Relaxed structures from a DFT study of Li on Mo's site in MoSe2 (P63/mmc)

They can include metastable forms and reference structures, such as a clean host or a free molecule. Learned potentials proposed many of the starting structures, and made any amorphous part.

A periodic cell (LiMo17Se36, charge -2, net moment 3 μB), relaxed in HSE06:
54
Lattice="9.916 0 0 4.958 8.5875 0 0 0 13.0926" pbc="T T T"
Se 1.701 0.916 1.616
Se 4.968 0.942 1.617
Se 8.243 0.939 1.627
Se 9.904 3.888 1.616
Se 8.279 6.694 1.614
Se 11.559 6.695 1.616
Se 3.275 3.801 1.659
Se 6.629 3.807 1.657
Se 4.959 6.697 1.656
Mo 3.344 1.856 3.268
Mo 6.568 1.87 3.272
Li 9.949 1.933 3.275
Mo 4.949 4.764 3.27
Mo 8.276 4.833 3.269
Mo 11.542 4.832 3.271
Mo 6.668 7.613 3.27
Mo 9.919 7.637 3.269
Mo 13.167 7.615 3.268
Se 1.7 0.912 4.922
Se 4.963 0.941 4.923
Se 8.238 0.941 4.916
Se 3.275 3.8 4.88
Se 6.629 3.809 4.884
Se 9.908 3.889 4.926
Se 4.957 6.698 4.882
Se 8.281 6.691 4.925
Se 11.561 6.697 4.923
Se 3.304 1.907 8.175
Se 6.612 1.906 8.174
Se 9.916 1.909 8.177
Se 4.957 4.772 8.179
Se 8.264 4.77 8.175
Se 11.567 4.771 8.174
Se 6.609 7.635 8.175
Se 9.915 7.635 8.18
Se 13.222 7.637 8.174
Mo 1.658 0.956 9.816
Mo 4.962 0.961 9.816
Mo 8.265 0.957 9.816
Mo 3.306 3.818 9.816
Mo 6.616 3.818 9.815
Mo 9.919 3.823 9.816
Mo 4.96 6.685 9.817
Mo 8.263 6.681 9.816
Mo 11.575 6.681 9.815
Se 3.304 1.907 11.457
Se 6.614 1.907 11.457
Se 9.917 1.909 11.455
Se 4.958 4.769 11.452
Se 8.263 4.769 11.456
Se 11.568 4.771 11.456
Se 6.611 7.635 11.457
Se 9.916 7.632 11.451
Se 13.221 7.636 11.457

A periodic cell (LiMo17Se36, charge -3, net moment 2 μB), relaxed in HSE06:
54
Lattice="9.916 0 0 4.958 8.5875 0 0 0 13.0926" pbc="T T T"
Se 1.722 0.91 1.621
Se 4.984 0.936 1.594
Se 6.608 3.814 1.647
Se 9.906 3.892 1.618
Se 8.284 6.684 1.608
Se 11.562 6.709 1.605
Se 8.255 0.954 1.65
Se 3.249 3.787 1.678
Se 4.953 6.7 1.661
Mo 3.382 1.813 3.271
Mo 6.555 1.893 3.268
Li 9.977 1.941 3.277
Mo 4.941 4.767 3.269
Mo 8.232 4.834 3.269
Mo 11.514 4.869 3.268
Mo 6.682 7.589 3.27
Mo 9.927 7.639 3.269
Mo 13.165 7.617 3.273
Se 1.727 0.908 4.919
Se 4.988 0.935 4.945
Se 8.252 0.948 4.897
Se 3.248 3.789 4.861
Se 6.609 3.813 4.889
Se 9.904 3.889 4.92
Se 4.954 6.698 4.881
Se 8.286 6.681 4.931
Se 11.56 6.705 4.934
Se 3.304 1.907 8.172
Se 6.613 1.906 8.172
Se 9.917 1.91 8.175
Se 4.955 4.771 8.178
Se 8.264 4.769 8.172
Se 11.565 4.77 8.171
Se 6.609 7.634 8.172
Se 9.915 7.636 8.178
Se 13.22 7.639 8.169
Mo 1.66 0.954 9.815
Mo 4.961 0.962 9.818
Mo 8.265 0.956 9.815
Mo 3.304 3.817 9.816
Mo 6.616 3.817 9.815
Mo 9.918 3.825 9.817
Mo 4.959 6.686 9.816
Mo 8.261 6.679 9.815
Mo 11.575 6.681 9.815
Se 3.302 1.905 11.461
Se 6.615 1.905 11.461
Se 9.917 1.908 11.456
Se 4.956 4.77 11.454
Se 8.263 4.769 11.459
Se 11.567 4.77 11.459
Se 6.61 7.635 11.46
Se 9.916 7.631 11.453
Se 13.22 7.638 11.46

A periodic cell (LiMo17Se36, charge -4, net moment 1 μB), relaxed in HSE06:
54
Lattice="9.916 0 0 4.958 8.5875 0 0 0 13.0926" pbc="T T T"
Se 1.712 0.92 1.644
Se 4.972 0.938 1.603
Se 8.244 0.931 1.643
Se 9.921 3.872 1.619
Se 8.302 6.682 1.608
Se 11.559 6.683 1.594
Se 3.292 3.802 1.663
Se 6.627 3.815 1.65
Se 4.973 6.723 1.679
Mo 3.389 1.866 3.279
Mo 6.551 1.886 3.266
Li 9.95 1.947 3.27
Mo 4.961 4.778 3.273
Mo 8.261 4.835 3.269
Mo 11.565 4.85 3.271
Mo 6.725 7.601 3.279
Mo 9.931 7.62 3.273
Mo 13.129 7.598 3.276
Se 1.732 0.911 4.927
Se 4.985 0.935 4.944
Se 8.256 0.932 4.889
Se 3.291 3.807 4.885
Se 6.632 3.812 4.886
Se 9.919 3.856 4.911
Se 4.97 6.718 4.877
Se 8.308 6.671 4.939
Se 11.557 6.678 4.952
Se 3.304 1.907 8.167
Se 6.614 1.905 8.168
Se 9.917 1.911 8.172
Se 4.958 4.774 8.172
Se 8.265 4.769 8.167
Se 11.566 4.769 8.167
Se 6.61 7.633 8.166
Se 9.917 7.637 8.176
Se 13.22 7.64 8.164
Mo 1.662 0.951 9.812
Mo 4.961 0.965 9.818
Mo 8.264 0.955 9.814
Mo 3.305 3.818 9.814
Mo 6.617 3.816 9.813
Mo 9.918 3.829 9.816
Mo 4.959 6.689 9.814
Mo 8.259 6.678 9.813
Mo 11.578 6.678 9.813
Se 3.301 1.906 11.463
Se 6.617 1.905 11.464
Se 9.919 1.908 11.456
Se 4.96 4.771 11.455
Se 8.261 4.77 11.462
Se 11.568 4.77 11.462
Se 6.612 7.636 11.461
Se 9.918 7.631 11.453
Se 13.22 7.639 11.462

A periodic cell (LiMo17Se36, charge -2, net moment 1 μB), relaxed in HSE06:
54
Lattice="9.916 0 0 4.958 8.5875 0 0 0 13.0926" pbc="T T T"
Se 1.734 0.888 1.61
Se 4.974 0.949 1.627
Se 8.242 0.938 1.634
Se 6.613 3.821 1.646
Se 9.897 3.89 1.627
Se 8.29 6.68 1.6
Se 11.552 6.695 1.61
Se 3.265 3.802 1.659
Se 4.954 6.714 1.663
Mo 3.343 1.858 3.268
Mo 6.578 1.901 3.27
Li 9.971 1.918 3.279
Mo 4.946 4.77 3.269
Mo 8.257 4.831 3.271
Mo 11.528 4.837 3.269
Mo 6.699 7.592 3.268
Mo 9.918 7.626 3.269
Mo 13.148 7.619 3.27
Se 1.735 0.888 4.926
Se 4.974 0.948 4.911
Se 8.237 0.934 4.913
Se 3.265 3.801 4.878
Se 6.611 3.82 4.893
Se 9.897 3.893 4.917
Se 4.954 6.714 4.876
Se 8.29 6.681 4.938
Se 11.552 6.694 4.928
Se 3.305 1.908 8.175
Se 6.612 1.907 8.174
Se 9.917 1.909 8.176
Se 4.956 4.772 8.179
Se 8.264 4.77 8.175
Se 11.566 4.771 8.174
Se 6.609 7.634 8.176
Se 9.915 7.636 8.18
Se 13.22 7.638 8.173
Mo 1.659 0.956 9.816
Mo 4.962 0.962 9.816
Mo 8.265 0.957 9.816
Mo 3.305 3.818 9.816
Mo 6.615 3.818 9.816
Mo 9.919 3.823 9.816
Mo 4.959 6.686 9.816
Mo 8.263 6.681 9.816
Mo 11.575 6.682 9.815
Se 3.304 1.907 11.458
Se 6.613 1.907 11.458
Se 9.917 1.908 11.455
Se 4.956 4.77 11.453
Se 8.263 4.769 11.456
Se 11.567 4.771 11.456
Se 6.61 7.634 11.457
Se 9.917 7.633 11.451
Se 13.22 7.637 11.457

A periodic cell (LiMo17Se36, net moment 1 μB), relaxed in HSE06 with forces of up to 0.12 eV/Å left:
54
Lattice="9.916 0 0 4.958 8.5875 0 0 0 13.0926" pbc="T T T"
Se 1.749 0.856 1.622
Se 5.004 0.944 1.616
Se 6.609 3.819 1.647
Se 9.877 3.966 1.614
Se 4.961 6.654 1.64
Se 8.29 6.706 1.579
Se 11.574 6.72 1.616
Se 8.345 0.984 1.693
Se 3.226 3.775 1.67
Mo 3.343 1.805 3.269
Mo 6.598 1.911 3.281
Li 10.092 2.033 3.268
Mo 4.925 4.742 3.273
Mo 8.219 4.882 3.271
Mo 11.499 4.859 3.277
Mo 6.669 7.535 3.273
Mo 9.931 7.647 3.273
Mo 13.224 7.609 3.268
Se 8.344 0.992 4.846
Se 1.739 0.854 4.921
Se 4.989 0.941 4.933
Se 3.227 3.773 4.876
Se 6.609 3.825 4.904
Se 9.886 3.966 4.935
Se 4.958 6.657 4.903
Se 11.58 6.726 4.928
Se 8.292 6.701 4.967
Se 3.316 1.912 8.182
Se 6.623 1.913 8.182
Se 9.929 1.916 8.182
Se 4.964 4.774 8.183
Se 8.271 4.776 8.184
Se 11.578 4.777 8.181
Se 6.619 7.637 8.185
Se 9.928 7.641 8.186
Se 13.233 7.642 8.182
Mo 1.667 0.963 9.819
Mo 4.973 0.966 9.819
Mo 8.28 0.965 9.819
Mo 3.316 3.824 9.819
Mo 6.623 3.825 9.818
Mo 9.93 3.828 9.818
Mo 4.97 6.687 9.819
Mo 8.276 6.688 9.818
Mo 11.585 6.688 9.819
Se 3.316 1.912 11.457
Se 6.624 1.913 11.455
Se 9.928 1.916 11.455
Se 4.964 4.773 11.454
Se 8.271 4.776 11.453
Se 11.578 4.777 11.456
Se 6.619 7.637 11.453
Se 9.929 7.639 11.452
Se 13.232 7.641 11.456

A periodic cell (LiMo17Se36, charge +1), relaxed in DD-RSH-CAM:
54
Lattice="9.916 0 0 4.958 8.5875 0 0 0 13.0926" pbc="T T T"
Se 1.718 0.865 1.617
Se 4.977 0.942 1.618
Se 6.627 3.804 1.648
Se 9.868 3.967 1.611
Se 4.962 6.639 1.632
Se 8.272 6.717 1.581
Se 11.549 6.695 1.608
Se 8.298 0.939 1.682
Se 3.238 3.781 1.66
Mo 3.314 1.825 3.264
Mo 6.587 1.874 3.287
Li 10.039 2.036 3.274
Mo 4.934 4.729 3.273
Mo 11.512 4.84 3.285
Mo 8.244 4.886 3.267
Mo 6.649 7.539 3.278
Mo 9.916 7.644 3.273
Mo 13.198 7.583 3.258
Se 1.704 0.852 4.923
Se 4.952 0.939 4.93
Se 8.291 0.958 4.861
Se 3.241 3.778 4.889
Se 6.629 3.812 4.903
Se 9.887 3.978 4.944
Se 4.953 6.644 4.907
Se 11.567 6.72 4.936
Se 8.281 6.703 4.965
Se 3.304 1.905 8.185
Se 6.611 1.902 8.183
Se 9.915 1.907 8.184
Se 4.954 4.767 8.187
Se 8.26 4.769 8.186
Se 11.566 4.769 8.184
Se 6.606 7.629 8.187
Se 9.915 7.633 8.188
Se 13.221 7.633 8.185
Mo 1.654 0.956 9.822
Mo 4.961 0.958 9.821
Mo 8.267 0.957 9.821
Mo 3.305 3.817 9.821
Mo 6.613 3.817 9.819
Mo 9.918 3.82 9.82
Mo 4.959 6.68 9.823
Mo 8.264 6.68 9.821
Mo 11.573 6.682 9.821
Se 3.303 1.906 11.458
Se 6.612 1.905 11.457
Se 9.914 1.909 11.457
Se 4.954 4.765 11.456
Se 8.259 4.769 11.455
Se 11.565 4.77 11.456
Se 6.608 7.63 11.455
Se 9.915 7.632 11.453
Se 13.218 7.634 11.459

A periodic cell (LiMo17Se36, net moment 3 μB), relaxed in DD-RSH-CAM:
54
Lattice="9.916 0 0 4.958 8.5875 0 0 0 13.0926" pbc="T T T"
Se 1.714 0.879 1.627
Se 4.984 0.951 1.626
Se 6.618 3.819 1.642
Se 9.898 3.931 1.62
Se 4.963 6.67 1.64
Se 8.29 6.7 1.606
Se 11.574 6.716 1.614
Se 8.304 0.962 1.665
Se 3.262 3.796 1.659
Mo 3.327 1.849 3.273
Mo 6.605 1.915 3.272
Li 10.04 2.007 3.273
Mo 4.943 4.755 3.273
Mo 8.259 4.84 3.273
Mo 11.52 4.839 3.272
Mo 6.661 7.579 3.272
Mo 9.938 7.647 3.273
Mo 13.216 7.604 3.273
Se 1.717 0.878 4.92
Se 4.987 0.949 4.919
Se 8.306 0.96 4.88
Se 3.262 3.795 4.887
Se 6.618 3.818 4.904
Se 9.898 3.929 4.925
Se 4.964 6.669 4.905
Se 8.29 6.7 4.94
Se 11.574 6.713 4.931
Se 3.316 1.913 8.181
Se 6.623 1.913 8.181
Se 9.928 1.915 8.182
Se 4.967 4.775 8.183
Se 8.274 4.777 8.181
Se 11.578 4.777 8.18
Se 6.621 7.638 8.183
Se 9.928 7.64 8.184
Se 13.234 7.641 8.182
Mo 1.668 0.963 9.819
Mo 4.973 0.966 9.819
Mo 8.28 0.965 9.819
Mo 3.318 3.825 9.819
Mo 6.626 3.826 9.818
Mo 9.931 3.828 9.818
Mo 4.972 6.689 9.819
Mo 8.277 6.688 9.819
Mo 11.585 6.689 9.819
Se 3.316 1.913 11.457
Se 6.624 1.914 11.456
Se 9.928 1.916 11.455
Se 4.967 4.775 11.454
Se 8.274 4.777 11.455
Se 11.578 4.777 11.456
Se 6.621 7.638 11.456
Se 9.928 7.64 11.453
Se 13.232 7.641 11.456

A periodic cell (LiMo17Se36, charge -1, net moment 2 μB), relaxed in DD-RSH-CAM:
54
Lattice="9.916 0 0 4.958 8.5875 0 0 0 13.0926" pbc="T T T"
Se 1.722 0.899 1.612
Se 8.255 0.934 1.613
Se 4.993 0.951 1.635
Se 9.894 3.907 1.626
Se 4.957 6.68 1.64
Se 8.277 6.695 1.606
Se 11.563 6.7 1.621
Se 3.261 3.798 1.654
Se 6.619 3.802 1.653
Mo 3.322 1.843 3.256
Mo 6.597 1.894 3.288
Li 9.967 1.944 3.273
Mo 4.941 4.759 3.27
Mo 8.261 4.834 3.272
Mo 11.515 4.832 3.275
Mo 6.658 7.594 3.271
Mo 9.924 7.638 3.27
Mo 13.197 7.62 3.256
Se 1.706 0.892 4.918
Se 4.961 0.947 4.907
Se 8.243 0.946 4.926
Se 3.261 3.791 4.879
Se 6.613 3.815 4.904
Se 9.911 3.914 4.923
Se 4.949 6.687 4.89
Se 8.281 6.691 4.934
Se 11.576 6.713 4.915
Se 3.304 1.907 8.177
Se 6.611 1.906 8.174
Se 9.916 1.908 8.178
Se 4.955 4.77 8.18
Se 8.264 4.77 8.176
Se 11.567 4.771 8.175
Se 6.609 7.633 8.178
Se 9.916 7.634 8.18
Se 13.221 7.635 8.177
Mo 1.658 0.956 9.816
Mo 4.962 0.961 9.816
Mo 8.266 0.957 9.816
Mo 3.306 3.818 9.816
Mo 6.615 3.818 9.814
Mo 9.919 3.823 9.816
Mo 4.96 6.684 9.817
Mo 8.264 6.682 9.816
Mo 11.575 6.682 9.816
Se 3.304 1.906 11.457
Se 6.612 1.907 11.455
Se 9.916 1.909 11.454
Se 4.957 4.768 11.452
Se 8.262 4.77 11.454
Se 11.567 4.771 11.455
Se 6.61 7.634 11.456
Se 9.916 7.633 11.452
Se 13.22 7.635 11.457

A periodic cell (LiMo17Se36, charge -4, net moment 1 μB), relaxed in DD-RSH-CAM:
54
Lattice="9.916 0 0 4.958 8.5875 0 0 0 13.0926" pbc="T T T"
Se 1.71 0.92 1.642
Se 4.973 0.937 1.6
Se 8.247 0.933 1.641
Se 6.628 3.815 1.65
Se 9.921 3.872 1.617
Se 8.302 6.683 1.605
Se 11.559 6.686 1.591
Se 3.291 3.801 1.664
Se 4.973 6.722 1.679
Mo 3.389 1.861 3.278
Mo 6.552 1.883 3.266
Li 9.951 1.947 3.271
Mo 4.96 4.777 3.273
Mo 8.263 4.838 3.269
Mo 11.562 4.854 3.27
Mo 6.724 7.601 3.279
Mo 9.931 7.621 3.273
Mo 13.129 7.599 3.276
Se 1.731 0.91 4.929
Se 4.986 0.935 4.946
Se 8.26 0.934 4.892
Se 3.289 3.806 4.885
Se 6.633 3.812 4.885
Se 9.919 3.855 4.913
Se 4.97 6.717 4.878
Se 8.308 6.673 4.941
Se 11.557 6.68 4.955
Se 3.304 1.907 8.165
Se 6.614 1.904 8.167
Se 9.917 1.911 8.172
Se 4.958 4.774 8.172
Se 8.265 4.769 8.165
Se 11.566 4.769 8.166
Se 6.609 7.633 8.165
Se 9.917 7.637 8.175
Se 13.219 7.64 8.162
Mo 1.663 0.951 9.812
Mo 4.96 0.966 9.818
Mo 8.264 0.955 9.814
Mo 3.305 3.818 9.814
Mo 6.617 3.816 9.813
Mo 9.917 3.83 9.817
Mo 4.959 6.689 9.815
Mo 8.259 6.677 9.813
Mo 11.579 6.678 9.813
Se 3.3 1.905 11.464
Se 6.617 1.904 11.466
Se 9.919 1.908 11.456
Se 4.96 4.771 11.456
Se 8.261 4.769 11.463
Se 11.568 4.769 11.463
Se 6.612 7.636 11.463
Se 9.918 7.631 11.454
Se 13.22 7.639 11.463

A periodic cell (LiMo17Se36, charge -3), relaxed in DD-RSH-CAM:
54
Lattice="9.916 0 0 4.958 8.5875 0 0 0 13.0926" pbc="T T T"
Se 1.715 0.911 1.615
Se 4.964 0.94 1.604
Se 8.25 0.947 1.649
Se 9.912 3.894 1.618
Se 8.285 6.69 1.591
Se 11.553 6.699 1.606
Se 3.268 3.798 1.666
Se 6.625 3.806 1.653
Se 4.951 6.705 1.659
Mo 3.359 1.839 3.269
Mo 6.558 1.871 3.266
Li 9.966 1.946 3.28
Mo 4.948 4.765 3.269
Mo 8.254 4.859 3.27
Mo 11.531 4.852 3.268
Mo 6.691 7.579 3.268
Mo 9.914 7.635 3.269
Mo 13.154 7.608 3.272
Se 1.718 0.912 4.922
Se 4.968 0.939 4.934
Se 8.248 0.942 4.894
Se 3.268 3.799 4.871
Se 6.624 3.805 4.882
Se 9.909 3.894 4.923
Se 4.953 6.703 4.882
Se 8.286 6.69 4.947
Se 11.552 6.694 4.932
Se 3.304 1.907 8.17
Se 6.612 1.906 8.171
Se 9.916 1.909 8.175
Se 4.956 4.771 8.177
Se 8.265 4.769 8.171
Se 11.565 4.77 8.17
Se 6.609 7.635 8.171
Se 9.915 7.636 8.178
Se 13.22 7.638 8.168
Mo 1.66 0.954 9.815
Mo 4.961 0.962 9.817
Mo 8.264 0.956 9.816
Mo 3.304 3.817 9.816
Mo 6.616 3.817 9.816
Mo 9.919 3.825 9.817
Mo 4.96 6.686 9.816
Mo 8.261 6.68 9.816
Mo 11.576 6.68 9.815
Se 3.302 1.905 11.464
Se 6.614 1.905 11.464
Se 9.917 1.908 11.458
Se 4.957 4.769 11.456
Se 8.264 4.769 11.46
Se 11.568 4.769 11.462
Se 6.61 7.635 11.462
Se 9.917 7.632 11.455
Se 13.22 7.636 11.462

A periodic cell (LiMo17Se36, charge -2, net moment 3 μB), relaxed in DD-RSH-CAM:
54
Lattice="9.916 0 0 4.958 8.5875 0 0 0 13.0926" pbc="T T T"
Se 1.733 0.888 1.607
Se 8.245 0.94 1.631
Se 4.974 0.95 1.626
Se 6.612 3.821 1.644
Se 9.897 3.889 1.624
Se 8.29 6.679 1.599
Se 11.552 6.695 1.609
Se 3.264 3.802 1.658
Se 4.954 6.714 1.662
Mo 3.342 1.858 3.268
Mo 6.58 1.903 3.27
Li 9.972 1.918 3.28
Mo 4.945 4.77 3.269
Mo 8.256 4.829 3.271
Mo 11.526 4.835 3.269
Mo 6.701 7.592 3.268
Mo 9.918 7.626 3.269
Mo 13.149 7.62 3.27
Se 1.734 0.888 4.928
Se 4.974 0.949 4.912
Se 8.239 0.935 4.916
Se 3.264 3.802 4.879
Se 6.61 3.821 4.895
Se 9.897 3.892 4.92
Se 4.955 6.714 4.877
Se 8.291 6.681 4.94
Se 11.552 6.693 4.928
Se 3.304 1.908 8.174
Se 6.612 1.907 8.173
Se 9.917 1.908 8.175
Se 4.955 4.772 8.179
Se 8.264 4.77 8.174
Se 11.566 4.771 8.173
Se 6.609 7.634 8.175
Se 9.915 7.636 8.179
Se 13.22 7.638 8.172
Mo 1.659 0.955 9.816
Mo 4.962 0.962 9.816
Mo 8.265 0.957 9.816
Mo 3.305 3.818 9.816
Mo 6.615 3.818 9.815
Mo 9.919 3.823 9.816
Mo 4.959 6.686 9.817
Mo 8.262 6.68 9.816
Mo 11.575 6.682 9.815
Se 3.304 1.907 11.459
Se 6.613 1.906 11.459
Se 9.917 1.908 11.456
Se 4.956 4.77 11.453
Se 8.263 4.769 11.457
Se 11.567 4.77 11.457
Se 6.61 7.635 11.458
Se 9.917 7.633 11.452
Se 13.219 7.637 11.459

A periodic cell (LiMo17Se36, net moment 1 μB), relaxed in DD-RSH-CAM with forces of up to 0.12 eV/Å left:
54
Lattice="9.916 0 0 4.958 8.5875 0 0 0 13.0926" pbc="T T T"
Se 1.748 0.854 1.62
Se 5.003 0.945 1.616
Se 6.608 3.82 1.645
Se 9.875 3.966 1.611
Se 4.961 6.654 1.638
Se 8.291 6.706 1.577
Se 11.574 6.72 1.617
Se 8.347 0.986 1.689
Se 3.227 3.776 1.668
Mo 3.341 1.809 3.269
Mo 6.6 1.913 3.281
Li 10.091 2.033 3.268
Mo 4.925 4.742 3.273
Mo 8.218 4.881 3.271
Mo 11.5 4.855 3.277
Mo 6.67 7.534 3.273
Mo 9.93 7.646 3.273
Mo 13.226 7.61 3.268
Se 8.346 0.993 4.85
Se 1.739 0.852 4.923
Se 4.989 0.942 4.932
Se 3.228 3.773 4.878
Se 6.608 3.826 4.906
Se 9.884 3.966 4.938
Se 4.958 6.657 4.905
Se 11.58 6.725 4.928
Se 8.293 6.701 4.969
Se 3.315 1.912 8.181
Se 6.623 1.913 8.181
Se 9.928 1.915 8.181
Se 4.963 4.774 8.182
Se 8.271 4.776 8.183
Se 11.578 4.777 8.18
Se 6.619 7.637 8.184
Se 9.928 7.641 8.185
Se 13.233 7.642 8.181
Mo 1.667 0.963 9.819
Mo 4.973 0.966 9.819
Mo 8.281 0.965 9.819
Mo 3.316 3.824 9.819
Mo 6.623 3.825 9.818
Mo 9.93 3.828 9.818
Mo 4.97 6.687 9.819
Mo 8.276 6.688 9.818
Mo 11.586 6.688 9.819
Se 3.315 1.912 11.458
Se 6.624 1.913 11.456
Se 9.928 1.916 11.456
Se 4.964 4.773 11.455
Se 8.271 4.776 11.454
Se 11.578 4.777 11.457
Se 6.619 7.637 11.454
Se 9.929 7.639 11.452
Se 13.232 7.641 11.457

A periodic cell (LiMo17Se36, charge +1), relaxed in HSE06:
54
Lattice="9.916 0 0 4.958 8.5875 0 0 0 13.0926" pbc="T T T"
Se 1.718 0.864 1.618
Se 4.977 0.942 1.619
Se 6.627 3.804 1.649
Se 9.868 3.967 1.612
Se 4.962 6.639 1.633
Se 8.272 6.716 1.582
Se 11.548 6.695 1.609
Se 8.298 0.939 1.683
Se 3.238 3.78 1.661
Mo 3.314 1.825 3.264
Mo 6.587 1.874 3.287
Li 10.039 2.036 3.274
Mo 4.934 4.729 3.273
Mo 11.513 4.84 3.285
Mo 8.244 4.886 3.267
Mo 6.649 7.539 3.278
Mo 9.916 7.644 3.273
Mo 13.198 7.583 3.258
Se 1.704 0.852 4.922
Se 4.952 0.938 4.929
Se 8.291 0.958 4.86
Se 3.241 3.777 4.888
Se 6.628 3.812 4.902
Se 9.887 3.978 4.943
Se 4.952 6.644 4.906
Se 11.567 6.72 4.935
Se 8.28 6.703 4.965
Se 3.304 1.905 8.186
Se 6.611 1.903 8.184
Se 9.915 1.907 8.185
Se 4.954 4.767 8.187
Se 8.26 4.769 8.187
Se 11.566 4.769 8.184
Se 6.607 7.629 8.188
Se 9.915 7.633 8.189
Se 13.221 7.633 8.186
Mo 1.654 0.956 9.822
Mo 4.961 0.958 9.821
Mo 8.267 0.957 9.821
Mo 3.305 3.817 9.821
Mo 6.612 3.816 9.819
Mo 9.918 3.82 9.82
Mo 4.959 6.68 9.823
Mo 8.263 6.68 9.821
Mo 11.572 6.681 9.821
Se 3.303 1.906 11.457
Se 6.612 1.905 11.456
Se 9.914 1.909 11.456
Se 4.955 4.766 11.455
Se 8.259 4.77 11.454
Se 11.566 4.77 11.455
Se 6.608 7.63 11.455
Se 9.915 7.633 11.452
Se 13.218 7.634 11.458

A periodic cell (LiMo17Se36, charge -5, net moment 2 μB), relaxed in DD-RSH-CAM with forces of up to 0.10 eV/Å left:
54
Lattice="9.916 0 0 4.958 8.5875 0 0 0 13.0926" pbc="T T T"
Se 1.675 0.93 1.63
Se 4.954 0.931 1.577
Se 8.241 0.947 1.646
Se 9.912 3.902 1.614
Se 8.274 6.713 1.604
Se 11.561 6.71 1.596
Se 3.273 3.794 1.667
Se 6.65 3.797 1.668
Se 4.96 6.681 1.654
Mo 3.381 1.833 3.271
Mo 6.531 1.831 3.267
Li 9.945 1.954 3.274
Mo 4.959 4.755 3.27
Mo 8.291 4.875 3.266
Mo 11.55 4.87 3.267
Mo 6.658 7.587 3.273
Mo 9.914 7.649 3.269
Mo 13.168 7.587 3.273
Se 1.686 0.927 4.92
Se 8.24 0.943 4.895
Se 3.271 3.797 4.871
Se 6.653 3.797 4.865
Se 9.912 3.892 4.916
Se 4.959 6.679 4.892
Se 8.278 6.707 4.936
Se 11.558 6.703 4.943
Se 4.959 0.93 4.961
Se 3.303 1.905 8.173
Se 6.61 1.9 8.169
Se 9.919 1.91 8.179
Se 4.96 4.773 8.18
Se 8.264 4.77 8.18
Se 11.567 4.768 8.175
Se 6.6 7.635 8.165
Se 9.914 7.633 8.188
Se 13.227 7.644 8.17
Mo 1.66 0.948 9.814
Mo 4.958 0.964 9.818
Mo 8.266 0.961 9.816
Mo 3.312 3.811 9.815
Mo 6.612 3.804 9.816
Mo 9.921 3.82 9.818
Mo 4.961 6.69 9.817
Mo 8.242 6.693 9.816
Mo 11.595 6.686 9.814
Se 9.918 7.628 11.444
Se 3.301 1.904 11.46
Se 6.612 1.9 11.466
Se 9.92 1.908 11.454
Se 4.961 4.771 11.451
Se 8.262 4.769 11.452
Se 11.57 4.769 11.456
Se 6.601 7.637 11.467
Se 13.226 7.642 11.46

A periodic cell (LiMo17Se36, charge +1), relaxed in HSE06 with forces of up to 0.10 eV/Å left:
54
Lattice="9.916 0 0 4.958 8.5875 0 0 0 13.0926" pbc="T T T"
Se 1.754 0.89 1.607
Se 5.025 0.948 1.636
Se 9.844 3.926 1.626
Se 4.98 6.656 1.63
Se 8.267 6.72 1.59
Se 11.531 6.662 1.617
Se 8.305 0.911 1.659
Se 3.244 3.79 1.653
Se 6.619 3.788 1.669
Mo 3.318 1.832 3.235
Mo 13.191 7.618 3.205
Mo 6.596 1.875 3.347
Li 10.011 2.002 3.263
Mo 4.93 4.742 3.275
Mo 11.516 4.828 3.303
Mo 8.236 4.863 3.259
Mo 6.666 7.557 3.299
Mo 9.916 7.637 3.275
Se 1.677 0.841 4.909
Se 4.913 0.936 4.928
Se 8.25 0.989 4.9
Se 3.245 3.774 4.887
Se 6.617 3.838 4.921
Se 9.918 3.956 4.943
Se 4.934 6.677 4.885
Se 11.593 6.741 4.916
Se 8.297 6.673 4.962
Se 3.304 1.906 8.188
Se 6.612 1.901 8.181
Se 9.915 1.907 8.187
Se 4.952 4.769 8.188
Se 8.262 4.769 8.187
Se 11.567 4.77 8.185
Se 6.607 7.629 8.187
Se 9.916 7.632 8.189
Se 13.221 7.633 8.189
Mo 1.656 0.956 9.82
Mo 4.963 0.958 9.82
Mo 8.267 0.957 9.82
Mo 3.306 3.818 9.821
Mo 6.613 3.817 9.815
Mo 9.919 3.821 9.819
Mo 4.958 6.683 9.824
Mo 8.265 6.681 9.819
Mo 11.574 6.683 9.821
Se 3.304 1.905 11.456
Se 6.612 1.907 11.451
Se 9.914 1.909 11.453
Se 4.955 4.766 11.451
Se 8.258 4.769 11.451
Se 11.566 4.771 11.452
Se 6.609 7.632 11.452
Se 9.915 7.633 11.451
Se 13.217 7.636 11.459

A periodic cell (LiMo17Se36, atomic moments summing to 2.4 μB), relaxed in HSE06:
54
Lattice="9.916 0 0 4.958 8.5875 0 0 0 13.0926" pbc="T T T"
Se 1.715 0.878 1.631
Se 4.984 0.95 1.628
Se 6.619 3.819 1.645
Se 9.898 3.933 1.624
Se 4.964 6.67 1.642
Se 8.29 6.7 1.609
Se 11.574 6.716 1.615
Se 8.302 0.961 1.669
Se 3.261 3.795 1.663
Mo 3.329 1.847 3.273
Mo 6.604 1.913 3.272
Li 10.041 2.007 3.272
Mo 4.943 4.755 3.273
Mo 8.261 4.841 3.273
Mo 11.519 4.843 3.272
Mo 6.661 7.58 3.272
Mo 9.938 7.647 3.273
Mo 13.215 7.603 3.273
Se 1.718 0.877 4.916
Se 4.987 0.949 4.917
Se 8.304 0.959 4.876
Se 3.261 3.794 4.883
Se 6.619 3.818 4.901
Se 9.898 3.932 4.92
Se 4.965 6.67 4.902
Se 8.29 6.7 4.936
Se 11.574 6.714 4.929
Se 3.316 1.913 8.184
Se 6.623 1.913 8.184
Se 9.928 1.915 8.184
Se 4.967 4.776 8.185
Se 8.274 4.777 8.184
Se 11.579 4.777 8.183
Se 6.621 7.638 8.185
Se 9.928 7.641 8.187
Se 13.234 7.641 8.184
Mo 1.668 0.963 9.819
Mo 4.973 0.965 9.819
Mo 8.28 0.965 9.819
Mo 3.318 3.825 9.819
Mo 6.625 3.826 9.819
Mo 9.93 3.828 9.818
Mo 4.972 6.688 9.819
Mo 8.277 6.688 9.819
Mo 11.585 6.688 9.819
Se 3.316 1.913 11.455
Se 6.624 1.914 11.454
Se 9.928 1.916 11.453
Se 4.967 4.775 11.452
Se 8.274 4.777 11.453
Se 11.579 4.777 11.454
Se 6.621 7.638 11.453
Se 9.928 7.64 11.451
Se 13.233 7.641 11.454
